Compound, Space group, Case, observed, Theory, Remark, Result
CaSO, "Imm2, orthorhombic", -, -, HSE06, -, volume 18 Å³ per atom
Sn₃Pb₃S₄Se₂, "P3m1, trigonal", "[112̄0] axis strained by -3%, remaining dimensions unchanged", -, r2SCAN, -, "energy relative to the unstrained cell 6.543 meV/atom; uniaxial stress, positive in tension -2.777 GPa"
YbRu3B2, P6/mmm, -, volume = 12.89 Å³/atom (diffraction), PBEsol, -, volume 13 Å³ per atom
Bi₂LaO₄Cl, "P4/mmm, tetragonal", -, -, r2SCAN, -, onset of strong absorption (10 per μm) 3.848 eV; reflectance at 589 nm 17.90 %; refractive index at 589 nm 2.466; extinction coefficient at 589 nm 0.026; refractive index at 193 nm 2.550; extinction coefficient at 193 nm 1.774
HCl, "I4mm, tetragonal", at 1.5 GPa, -, rev-vdW-DF2, -, theoretical smallest direct gap 5.109 eV
Ne, Fm-3m, -, "Ne (Fm-3m): band gap = 21.58 eV (at an unstated temperature, by optical transmission, on a film)", HSE06+D3, -, theoretical band gap 14.7 eV
MnCa₂O₃Br, "P4/nmm, tetragonal", -, -, PBEsol+DMFT, not the ground state, largest lasting moment of a d shell in the paramagnet 3.813 μB; largest instantaneous moment of a d shell 3.901 μB
Cu₂AgNi₂, "I4mm, tetragonal", -, -, PBEsol+DMFT, -, largest lasting moment of a d shell in the paramagnet 0.317 μB; largest instantaneous moment of a d shell 1.012 μB; mass enhancement of the quasiparticles 2.110
AgCuRb₄P₂, "Cm, monoclinic", -, -, r2SCAN, -, mean electron mass 0.44 electron masses
In₂Ir, "Fddd, orthorhombic", "[100] axis strained by -2.25%, remaining dimensions unchanged", -, r2SCAN, doubtful: the result may have an error that comes from the set-up or the analysis, longest distance from In to its first shell of neighbours 3.149 Å
Nb₂SnCaO₈, "I4̄m2, tetragonal", -, -, PBEsol, -, hole mass (harmonic mean over directions) 4.398 m_e; median energy of the optical transitions 7.077 eV
IrFe₄Ti, "F4̄3m, cubic", parallel magnetic moments, -, TM, -, density of states within about 0.2 eV of the Fermi level 1.077 states/eV per atom; spin polarisation near the Fermi level -32.86 %; largest spin moment on one atom 1.935 μB
stannite CdCu₂GeSe₄, -, -, band gap = 1.29 eV (300 K), r2SCAN, -, theoretical band gap 0.2 eV
Pd₇V, "I4/mmm, tetragonal", -, -, LAK, "doubtful: the average over energy may be far from the value at the Fermi level itself, and can even change the other way", density of states within about 0.2 eV of the Fermi level 0.823 states/eV per atom
ordered MgS₀.₂₅Se₀.₅Te₀.₂₅, "C222, orthorhombic", "ordered, space group C222", -, SCAN, doubtful: it includes the strain energy of another functional's geometry, energy relative to the P-4m2 order -3.336 meV/atom
ordered YTa₀.₅Nb₀.₅O₄, "Pnc2, orthorhombic", at 12 GPa, -, r2SCAN, doubtful, mean electron mass 1.43 electron masses